crystal	space group	system	theory	remark	result	observed
Ba2Rh	P-3m1	-	PET-OMAD-S (machine-learned potential)	-	elastic tensor component C11 26.96 GPa; elastic tensor component C12 8.84 GPa; elastic tensor component C13 -9.69 GPa; elastic tensor component C33 -87.78 GPa; elastic tensor component C44 -74.56 GPa	-
GaAlPN	Pmm2	-	TM	doubtful: the cell isn't fully relaxed	DOS within ~0.2 eV of EF 0.063 states/eV per atom	-
PbGeO4	P2_1/c	-	DFT-LDA	-	mean atomic volume 10.6 A^3/atom	-
In2Al5As5P2	R3m	-	DFT (PBEsol)	without LO-TO splitting	top zone-centre optical mode 390 1/cm	-
Lu2VAsO8	I-4m2	-	r2SCAN meta-GGA	-	E_form -2.92 eV per atom	-
HfZrSe3Te	P3m1	-2.25% uniaxial strain along [1-100]	rVV10	-	mean atomic volume 26.9 A^3/atom	-
VCr3B2	Fmm2	+0.8% uniaxial strain along [001]	r²SCAN+rVV10	-	mean atomic volume 9.5 A^3/atom	-
TiNb2Mo2N5	P3m1	-	HSE06 hybrid DFT	-	DOS within ~0.2 eV of EF 0.201 states/eV per atom	-
Hf8Rh2AgAu	I4/mmm	-3% biaxial strain in the (110) plane, other dimensions held	r2SCAN meta-GGA	-	DOS within ~0.4 eV of EF 0.527 states/eV per atom; strain energy 37.56 meV per atom; average in-plane stress (tensile positive) -10.90 GPa	-
ZrSn2S3Se3	P3m1	-0.75% uniaxial strain along [11-20]	HSE06+D3(BJ)	-	theoretical minimum direct energy gap 1.814 eV; strain energy 0.508 meV per atom; uniaxial stress (+ tensile, − compressive) -0.952 GPa	-
Ni3InSnSe2	R-3m	-	DFT-LDA	-	E_form -0.37 eV per atom	-
ReIr5	Cmmm	-1.5% biaxial strain in the (001) plane	PET-OMAD-S (machine-learned potential)	-	strain energy 14.28 meV per atom; average in-plane stress (tensile positive) -11.22 GPa	-
Al5PAs4	I-4m2	-	r²SCANh	-	theoretical minimum direct energy gap 2.416 eV	-
KRhSe2	R3m	+3% biaxial strain in the (0001) plane	HSE06 hybrid DFT	-	theoretical VBM–CBM gap 1.56 eV	-
Nb4AsP3	Pmm2	-4.5% biaxial strain in the (001) plane	HSE06 hybrid DFT	-	lowest zone-centre optic mode frequency (negative when imaginary) 78.56 1/cm	-
Y2Pt2Cd	C2/m	-	r²SCAN+SOC	-	DOS within ~0.4 eV of EF 0.561 states/eV per atom	-
YAuC2	Amm2	-	r2SCAN meta-GGA	-	crystallographic density Dx 8.709 g cm⁻³; average nearest-neighbor distance 1.883 Å; lattice parameter along the a axis 3.549 Å; b lattice parameter 4.595 Å; cell length c 7.246 Å; average of the 4 shortest interatomic distances from the Au site 2.231 Å	-
3R-WS2	-	+1.2% uniaxial strain along [1-100]	r²SCAN+D3(BJ)	-	mean atomic volume 18.1 A^3/atom	unstrained WS2 (R3m): volume 17.74 Å³/atom (diffraction)
PbGe3Si8	P3m1	-	r2SCAN meta-GGA	metallic, and in good metals electrons carry most of the heat; the lattice part leaves out scattering by electrons, so may be too high	lowest zone-centre optic mode frequency (negative when imaginary) 39.51 1/cm; average κL at 300 K (isotopically pure) 31.33 W m-1 K-1	-
CuZnGaSe3	Cm	-	PET-OMat-S+D3(BJ) (machine-learned potential)	-	E_form -0.49 eV per atom	-
MgZnCdSe2Te	Cm	-	DFT (PBEsol)	-	mean atomic volume 27.5 A^3/atom	-
Nb2WB6	R-3m	-	PET-MAD-S 1.6 (machine-learned potential)	-	GH 156.9 GPa; polycrystalline Young's modulus (Hill) 379.5 GPa; highest phonon frequency at q = 0 for the cell used in the calculation 808.1 1/cm; isotropic Poisson ratio (VRH) 0.209; longitudinal wave speed cL in a polycrystal 6.951 km s⁻¹; transverse wave speed cT in a polycrystalline solid 4.216 km s⁻¹	-
ZrSiSb2	Amm2	-	DFT-LDA	doubtful: it includes the strain energy of another functional's geometry	E_form -0.46 eV per atom	-
Pb4SnS3Se2	I4mm	-	DFT-LDA	-	mean atomic volume 25.2 A^3/atom	-